{"compound": "hexagonal-diamond Ge", "space_group": "P63/mmc", "method": "HSE06", "computed lowest direct bandgap [eV]": 0.287}
{"compound": "NaAgCl2", "space_group": "P4/mmm", "method": "PBEsol", "a [angstrom]": 3.893, "unit-cell parameter c [angstrom]": 5.489, "D_calc [g/cm3]": 4.026, "average nearest-neighbor distance ⟨dNN⟩ [angstrom]": 2.745}
{"compound": "WMoRu5Ir", "space_group": "#38", "method": "r2SCAN", "DOS within ~0.2 eV of EF [states/eV per atom]": 0.802}
{"compound": "theta-alumina", "system": "+4.5% axial strain along [010] at fixed cross-section", "method": "PBE", "effective mass of electrons [m₀]": 0.35}
{"compound": "Zn2SSe", "space_group": "#156", "method": "PBEsol", "remark": "without LO-TO splitting", "top zone-centre optical mode [cm-1]": 302}
{"compound": "B1 magnesium selenide", "method": "PBEsol", "ε(0)": 17}
{"compound": "MgSiN2 (magnesium silicon nitride)", "space_group": "#156", "system": "pressure: 12 GPa", "method": "SevenNet-0+D3(BJ) (machine-learned potential)", "remark": "without LO-TO splitting", "top zone-centre optical mode [cm-1]": 1137, "measured": "MgSiN2 (wurtzite-derived orthorhombic, Pna21) at ambient pressure: highest zone-centre phonon 1026 cm⁻¹ (powder, Raman)"}
{"compound": "Cd2GeSiO6", "space_group": "#146", "method": "r2SCAN", "volume [Å^3/atom]": 11}
{"compound": "Ge3Si3N8", "space_group": "#6", "system": "sheared by +4.5% between the [100] and [010] axes", "method": "PBE0@PBE", "computed band gap [eV]": 5.5}
{"compound": "W4Se5Te3", "space_group": "#8", "method": "PET-OMAD-S+D3(BJ) (machine-learned potential)", "GH [GPa]": 46.23, "Young's modulus (Voigt–Reuss–Hill average) [GPa]": 113.6}
{"compound": "NbTiSi4", "space_group": "Amm2", "method": "PET-OMat-S (machine-learned potential)", "lowest ω_opt(Γ) (< 0 if imaginary) [cm-1]": 147.7}
{"compound": "FeMn3Te4", "space_group": "#12", "method": "MACE-MPA-0 (machine-learned potential)", "incompressibility [GPa]": 36}
{"compound": "CuAlTe2 (copper aluminum ditelluride)", "space_group": "#156", "method": "BLYP", "heat of formation [eV/atom]": -0.4}
{"compound": "SnO", "space_group": "Cmc21", "system": "at 2 GPa", "method": "LDA", "remark": "doubtful", "volume [Å^3/atom]": 16, "measured": "SnO (Cmc21) at ambient pressure: volume 19.88 Å³/atom (diffraction)"}
{"compound": "TiW5N6", "space_group": "#162", "method": "PET-OMat-S (machine-learned potential)", "remark": "without LO-TO splitting", "top zone-centre optical mode [cm-1]": 612}
{"compound": "Al2BN3", "system": "2D sheet, -2% equibiaxial in-plane strain", "method": "HSE06@PBE", "CBM depth below vacuum [eV]": 1.7}
{"compound": "HfTiZr2O8", "space_group": "#121", "system": "uniaxially strained by +0.75% along [001]", "method": "r2SCAN", "mh* (harmonic average over directions) [m₀]": 1.668, "E_strained − E_unstrained [meV/atom]": 0.479, "σ (uniaxial, tension positive) [GPa]": 2.200}
{"compound": "Zr3TiO8", "space_group": "C222", "system": "-1.5% biaxial strain in the (100) plane", "method": "PBE", "computed band gap [eV]": 3.0}
{"compound": "Ti4Nb3Al9", "space_group": "#123", "system": "ε_biax = -3% in the (001) plane", "method": "PBEsol", "a [angstrom]": 5.431, "unit-cell parameter c [angstrom]": 8.376, "D_calc [g/cm3]": 4.793, "average nearest-neighbor distance ⟨dNN⟩ [angstrom]": 2.711, "shortest bond length from Ti to its first coordination sphere [angstrom]": 2.715, "longest Ti bond length in the first coordination shell [angstrom]": 2.845, "measured": "unstrained Ti4Nb3Al9 (P4/mmm): a = 5.607, c = 8.27 Å (X-ray diffraction)"}
{"compound": "Ta2NbN3", "space_group": "#189", "system": "pressure: 2 GPa", "method": "PBEsol", "a [angstrom]": 5.172, "unit-cell parameter c [angstrom]": 2.885, "D_calc [g/cm3]": 12.35, "average nearest-neighbor distance ⟨dNN⟩ [angstrom]": 2.078, "shortest bond length from Ta to its first coordination sphere [angstrom]": 2.145, "longest Ta bond length in the first coordination shell [angstrom]": 2.145}
{"compound": "HfSiO4", "space_group": "P21/c", "method": "LDA", "remark": "doubtful: it includes the strain energy of another functional's geometry", "heat of formation [eV/atom]": -3.4, "measured": "HfSiO4 (hafnon (zircon structure), I41/amd): formation enthalpy -2050.6 kJ/mol (298 K, drop solution calorimetry)"}
{"compound": "LaN3O6", "space_group": "#160", "system": "(0001) biaxial strain, ε∥ = -3.6%, ε⊥ = 0", "method": "PBEsol", "mh* (harmonic average over directions) [m₀]": 2.008, "E_strained − E_unstrained [meV/atom]": 11.92, "average in-plane stress (σxx + σyy)/2 (tensile > 0) [GPa]": -3.557}
{"compound": "CoFe", "space_group": "#187", "method": "BLYP", "DOS within ~0.2 eV of EF [states/eV per atom]": 1.999, "mean carrier speed at the Fermi energy [10⁵ m/s]": 2.333, "intraband plasma frequency ωp (isotropic average) [eV]": 5.847, "ħω_p,ab [eV]": 5.975, "Drude plasma energy ħω_p along the c axis [eV]": 5.581, "bulk resistivity × MFP, directional mean [10⁻¹⁶ Ω m²]": 4.224}
{"compound": "InAl2P3", "space_group": "#156", "system": "(0001) biaxial strain, ε∥ = -3.6%, ε⊥ = 0", "method": "PET-OMAD-S (machine-learned potential)", "E_strained − E_unstrained [meV/atom]": 35.30, "average in-plane stress (σxx + σyy)/2 (tensile > 0) [GPa]": -7.676}